Computed values

Ru6Rh4CuNi (space group P3m1); PET-OMat-S (machine-learned potential); atomic volume: 13.6 Å³ per atom
Ru4Pd4Ni (space group I4/mmm), uniaxially strained by +1% along [001]; GGA-PBEsol; atomic volume: 13.7 Å³ per atom
Cu6PNbS8 (space group P-4m2); r²SCAN; atomic volume: 21.6 Å³ per atom
NaNbS2 (space group P-6m2), -3% biaxial strain in the (0001) plane; GGA-PBEsol; atomic volume: 16.8 Å³ per atom [experimental value: unstrained NaNbS2 (P63/mmc): volume 17.81 Å³/atom (diffraction)]
SnSeTe (space group P1); rev-vdW-DF2; atomic volume: 28.2 Å³ per atom
L10 CoPt, (001) in-plane biaxial strain of +4.5%; MEAM (force field); atomic volume: 13.9 Å³ per atom [experimental value: unstrained CoPt (P4/mmm): volume 13.34 Å³/atom (diffraction)]
Cu2ScAlO4 (space group R-3m); SevenNet-l3i5 (machine-learned potential); atomic volume: 11.6 Å³ per atom
MnFeGa (space group Pnma); SevenNet-l3i5 (machine-learned potential); atomic volume: 12.6 Å³ per atom